C-type AlP3O9 (Cc): calculated and measured properties

Volume
- expt.: 11.39 Å³/atom (diffraction)
- calculated, r²SCAN+rVV10: 11.27 Å³/atom
- calculated, DFT-r2SCAN: 11.48 Å³/atom

Density
- expt.: 2.9 g/cm³ (monoclinic, single crystal, direct density measurement)
- calculated, DFT-r2SCAN: 2.94 g/cm³
- calculated, r²SCAN+rVV10: 2.99 g/cm³